Computed values

Task: estimate the r2SCAN result for orthorhombic Sr2Pd5Zn5 [Pmmm, no. 47].
Answer: modulus of rigidity 38.4 GPa, elastic modulus 101 GPa, Poisson's ratio 0.32, calculated density 7.83 g/cc, bulk modulus of elasticity 91.3 GPa and AU 0.13

Task: estimate the r2SCAN+U result for MgFe2SbO6 [P1].
Answer: modulus of rigidity 75.3 GPa, elastic modulus 197 GPa, Poisson's ratio 0.31, calculated density 5.43 g/cc, bulk modulus of elasticity 173 GPa and AU 0.22

Task: estimate the r2SCAN+rVV10 result for Ni2IrTe6 [C2/m].
Answer: modulus of rigidity 30.2 GPa, elastic modulus 76.6 GPa, Poisson's ratio 0.27, calculated density 8.50 g/cc, bulk modulus of elasticity 47.3 GPa and AU 1.7

Task: estimate the r2SCAN result for Y2AuIn [P4/mmm].
Answer: modulus of rigidity 33.3 GPa, elastic modulus 87.0 GPa, Poisson's ratio 0.30, calculated density 8.17 g/cc, bulk modulus of elasticity 74.3 GPa and AU 0.37

Task: estimate the r2SCAN result for orthorhombic ordered LaIn1.5Al0.5 [Fmmm, no. 69].
Answer: modulus of rigidity 33.6 GPa, elastic modulus 83.9 GPa, Poisson's ratio 0.25, calculated density 6.55 g/cc, bulk modulus of elasticity 49.2 GPa and AU 3.5

Q: What does r2SCAN give for cubic MgMnZn4 [F-43m, no. 216]?
A: The modulus of rigidity is 64.3 GPa, the elastic modulus is 154 GPa, the Poisson's ratio is 0.20, the calculated density is 6.23 g/cc, the bulk modulus of elasticity is 84.5 GPa and the AU is 0.13.

Task: estimate the r2SCAN+rVV10 result for monoclinic C18H13NO [C2/c, no. 15].
Answer: modulus of rigidity 4.2 GPa, elastic modulus 11.3 GPa, Poisson's ratio 0.34, calculated density 1.41 g/cc, bulk modulus of elasticity 11.6 GPa and AU 6.9

Task: estimate the r2SCAN result for monoclinic La2Y3Ir2 [C2/m, no. 12].
Answer: modulus of rigidity 23.5 GPa, elastic modulus 60.1 GPa, Poisson's ratio 0.28, calculated density 7.74 g/cc, bulk modulus of elasticity 44.7 GPa and AU 0.24

Task: estimate the r2SCAN+rVV10 result for Rb2TiBr6 [Fm-3m].
Answer: modulus of rigidity 9.2 GPa, elastic modulus 23.4 GPa, Poisson's ratio 0.28, calculated density 4.13 g/cc, bulk modulus of elasticity 17.6 GPa and AU 0.81

Task: estimate the r2SCAN result for hexagonal ZrMn6AlSn5 [P-6m2, no. 187].
Answer: modulus of rigidity 58.4 GPa, elastic modulus 138 GPa, Poisson's ratio 0.18, calculated density 7.34 g/cc, bulk modulus of elasticity 71.6 GPa and AU 0.04

Task: estimate the r2SCAN result for monoclinic KYW2O8.
Answer: modulus of rigidity 45.1 GPa, elastic modulus 118 GPa, Poisson's ratio 0.31, calculated density 6.56 g/cc, bulk modulus of elasticity 101 GPa and AU 0.73
As measured, KYW2O8 (C2/c) has a density of 6.565 g/cm³ (single crystal).

Q: What does r2SCAN give for trigonal AgWAsO6 [P-31c, no. 163]?
A: The modulus of rigidity is 27.4 GPa, the elastic modulus is 74.5 GPa, the Poisson's ratio is 0.36, the calculated density is 6.77 g/cc, the bulk modulus of elasticity is 62.8 GPa and the AU is 3.7.

Q: What does r2SCAN give for orthorhombic Sc3TiN4 [Cmmm, no. 65]?
A: The modulus of rigidity is 183 GPa, the elastic modulus is 436 GPa, the Poisson's ratio is 0.19, the calculated density is 4.59 g/cc, the bulk modulus of elasticity is 234 GPa and the AU is 0.00.

Q: What does r2SCAN give for trigonal CaYNi2P2 [P-3m1, no. 164]?
A: The modulus of rigidity is 59.0 GPa, the elastic modulus is 150 GPa, the Poisson's ratio is 0.27, the calculated density is 4.95 g/cc, the bulk modulus of elasticity is 106 GPa and the AU is 0.21.

Q: What does r2SCAN give for tetragonal TiPt6Ga [P4/mmm, no. 123]?
A: The modulus of rigidity is 90.7 GPa, the elastic modulus is 242 GPa, the Poisson's ratio is 0.34, the calculated density is 17.8 g/cc, the bulk modulus of elasticity is 246 GPa and the AU is 0.17.

Q: What does r2SCAN give for monoclinic NiGeSe [P2_1/c, no. 14]?
A: The modulus of rigidity is 61.9 GPa, the elastic modulus is 156 GPa, the Poisson's ratio is 0.26, the calculated density is 6.98 g/cc, the bulk modulus of elasticity is 109 GPa and the AU is 0.79.

Q: What does r2SCAN give for alpha-AlF3 [R-3c]?
A: The modulus of rigidity is 69.1 GPa, the elastic modulus is 137 GPa, the Poisson's ratio is -0.01, the calculated density is 3.25 g/cc, the bulk modulus of elasticity is 37.1 GPa and the AU is 1.9.
Experiment gives it a density of 3.1 g/cm³ (trigonal) and a bulk modulus of 53.06 GPa (powder, 295 K, diamond-anvil X-ray diffraction).

Task: estimate the r2SCAN+rVV10 result for La3RuTe [Pnma].
Answer: modulus of rigidity 21.3 GPa, elastic modulus 54.8 GPa, Poisson's ratio 0.28, calculated density 7.11 g/cc, bulk modulus of elasticity 41.9 GPa and AU 0.64

Q: What does r2SCAN give for tetragonal La2MgRh3Ge4 [P-4m2, no. 115]?
A: The modulus of rigidity is 40.1 GPa, the elastic modulus is 108 GPa, the Poisson's ratio is 0.34, the calculated density is 7.70 g/cc, the bulk modulus of elasticity is 115 GPa and the AU is 0.60.

Task: estimate the r2SCAN+rVV10 result for triclinic CuC4N10H10Br2 [P-1, no. 2].
Answer: modulus of rigidity 11.3 GPa, elastic modulus 28.2 GPa, Poisson's ratio 0.25, calculated density 2.47 g/cc, bulk modulus of elasticity 17.7 GPa and AU 2.3

Q: What does r2SCAN give for CaAu2GaAl [P4/nmm]?
A: The modulus of rigidity is 24.3 GPa, the elastic modulus is 66.7 GPa, the Poisson's ratio is 0.37, the calculated density is 8.72 g/cc, the bulk modulus of elasticity is 84.7 GPa and the AU is 0.28.

Task: estimate the r2SCAN result for tetragonal BaTiNiAs2 [I-4m2, no. 119].
Answer: modulus of rigidity 34.2 GPa, elastic modulus 87.9 GPa, Poisson's ratio 0.29, calculated density 6.01 g/cc, bulk modulus of elasticity 68.5 GPa and AU 0.10

Task: estimate the r2SCAN result for tetragonal Y2TiNbGe2 [P-4m2, no. 115].
Answer: modulus of rigidity 57.2 GPa, elastic modulus 144 GPa, Poisson's ratio 0.26, calculated density 6.10 g/cc, bulk modulus of elasticity 98.6 GPa and AU 0.76

Q: What does r2SCAN give for tetragonal Fe6Ge2N [P4/mmm, no. 123]?
A: The modulus of rigidity is 65.0 GPa, the elastic modulus is 171 GPa, the Poisson's ratio is 0.32, the calculated density is 7.77 g/cc, the bulk modulus of elasticity is 154 GPa and the AU is 0.95.